DFT results

With DFT (PBEsol), we obtain for a (110) film of AlP (about 10 Å thick, with Sb for the outermost P) a density of states within about 0.2 eV of the Fermi level of 0.097 states/eV per atom.
With DFT (PBEsol), we obtain for a neutral missing Ga atom (v_Ga) (site 2 of 5) in Ga5PAs2Sb2 in Cm, No. 8 (30-atom cell, μ_i = μ_i(pure element)) a formation energy of 2.1 eV.
Calculations on tetragonal lanthanum dicarbide with DFT (PBE) yield a volume of 17 Å³ per atom. Measurements on it find a volume of 16.95 Å³/atom (diffraction).
With DFT (PBEsol), we obtain for RuAuGe2 in Pmn21, No. 31 a density of states within about 0.2 eV of the Fermi level of 0.328 states/eV per atom.
With MACE-MPA-0+D3(BJ) (machine-learned potential), we obtain for the (11-20) surface of CdInAlO4 in R3m (6.7 Å film) a surface energy of 1.1 J/m².
Calculations on AgTePS in Cc, No. 9 with AM05 yield a calculated widest gap near the Fermi level of 0.316 eV and a calculated gap between filled and empty levels of 0.316 eV.
With DFT (PBE), we obtain for a sheet of Y8Cl7F (remark: doubtful) a work function of 4.6 eV.
With DFT (r2SCAN), we obtain for a (001)-oriented film of Co2CuAl (thickness t ≈ 8 Å (ordered-cell indices), In substitution at the outermost Al sites) a density of states within about 0.2 eV of the Fermi level of 0.620 states/eV per atom, a spin polarisation near the Fermi level of -36.81 % and a largest spin moment on one atom of 1.880 μB.
Calculations on MgAgAs-type ScAuSn (110) (11.5-Å-thick slab) with DFT (r2SCAN) yield a work function of 4.2 eV.
With DFT (PBE), we obtain for Zn replacing Al (Zn_Al) in In2GaAlO6 in R3, No. 146 (1 out of 4) a lattice constant a of 5.292 Å, a lattice constant c of 13.95 Å, a mean distance from the doped site to its 6 nearest neighbours of 2.123 Å and a change in volume per atom of 2.133 %.
Calculations on a 2D sheet of GeSb2Se2Te2 with DFT-LDA (remark: doubtful) yield an ionization potential of 6.0 eV.
Calculations on a neutral missing Zn atom (v_Zn) in smithsonite (zinc carbonate) in R-3c, No. 167 (periodic cell with 40 atoms) with DFT (PBEsol) (remark: doubtful: the moment doesn't fit the electron count, so bands are partly filled on this k-mesh) yield a calculated widest gap near the Fermi level of 3.885 eV and a calculated gap between filled and empty levels of 0.000 eV.
Calculations on RuCoAl2 in P4/mmm, No. 123 with PET-OMat-S (machine-learned potential) yield a lowest optical phonon at the zone centre (negative if imaginary) of 174.8 cm⁻¹.
With DFT (r2SCAN), we obtain for a neutral Mg vacancy in MgAlB4 in Immm (24-atom cell) a density of states within about 0.4 eV of the Fermi level of 0.187 states/eV per atom.
With PW91, we obtain for Bi3Fe3S8 in R-3m, No. 166 a net magnetic moment of 0.9 μB per atom.
With DFT (PBE), we obtain for ordered Mg0.125Zn0.875S in P3m1, No. 156 a volume of 21 Å³ per atom.
With DFT (PBE), we obtain for HfSnSi2O8 in P1, No. 1 a volume of 20 Å³ per atom.
With DFT-LDA, we obtain for CdSnAsP in I212121, No. 24 a formation energy of -0.1 eV per atom.
With DFT (PBEsol), we obtain for ZrS in P63/mmc a density of states within about 0.2 eV of the Fermi level of 0.391 states/eV per atom and a mean Fermi velocity of 3.831 10⁵ m/s.
Calculations on Sb2SeSI2 in Pmc21, No. 26 with PBE+D3(BJ) yield a density of 5.651 g/cm³, a mean distance to the nearest neighbour of 2.763 Å, a lattice constant a of 4.082 Å, a lattice constant b of 10.26 Å, a lattice constant c of 8.539 Å and a mean distance from Se to its 3 nearest neighbours of 2.734 Å.
Calculations on a 2D sheet of ordered PtS0.5Se1.5 in P2/m, No. 10 (layer count 2) with PBE+D3(BJ) yield a work function of 4.6 eV.
With PBE+D3(BJ)+U, we obtain for In replacing Zn (In_Zn) in ordered Mg0.5Zn0.5O in P-4m2, No. 115 (1 out of 8) a calculated widest gap near the Fermi level of 1.877 eV and a calculated gap between filled and empty levels of 0.000 eV. In experiments on Mg0.5Zn0.5O (alloy), the band gap is 4.5 eV (film, metastable solid solution).
Calculations on delafossite copper indium oxide (10-10) (5.7-Å-thick slab) with DFT-LDA yield a work function of 5.8 eV.
Calculations on the (11-20) surface of Al2AsBi in R3m (4.2 Å film) with PET-MAD-S 1.6 (machine-learned potential) yield a surface energy of 0.4 J/m².
Calculations on AlIn3P4 in P-43m with r2SCANh yield a calculated widest gap near the Fermi level of 2.187 eV and a calculated gap between filled and empty levels of 2.187 eV. In the lab, AlIn3P4 (alloy, P63mc) shows a band gap of 2.05 eV (nanostructure, 300 K, cathodoluminescence).
With rev-vdW-DF2, we obtain for Ga2S2Se (010) in Cc, No. 9 (9.8-Å-thick slab) a calculated smallest direct gap of 1.432 eV.
With DFT (PBEsol), we obtain for Cr3S4 (001) in C2/m, No. 12 (10.4-Å-thick slab) (remark: not the ground state) a calculated band gap of 0.0 eV.
With DFT (PBE), we obtain for the (001) surface plane of periclase (magnesium oxide) (12.8-Å-thick slab) an ionization potential of 5.2 eV. Experiment gives MgO (Fm-3m) an ionisation energy of 9.1 eV (UPS).
Calculations on ordered Mg0.2Hg0.8Te (100) in I-4m2, No. 119 (6.9-Å-thick slab) with DFT (PBE) (remark: doubtful: it includes the strain energy of another functional's geometry) yield a surface energy of 0.2 J/m².
Calculations on S replacing Te (S_Te) (next to 2 Hf and 1 Te) in a sheet of hafnium pentatelluride (S doping level: 10%) with RPBE (remark: doubtful: the k-mesh, or the interpolation on it, may be too coarse) yield a work function of 4.3 eV.
Calculations on Li4ZrTiO6 in C2 with DFT-LDA yield a mean electron effective mass of 0.99 electron masses.
With DFT (PBE), we obtain for Co replacing Si (Co_Si) (site 2 of 5) in CSi5 in P3m1, No. 156 (1 out of 20) a density of states within about 0.4 eV of the Fermi level of 0.233 states/eV per atom.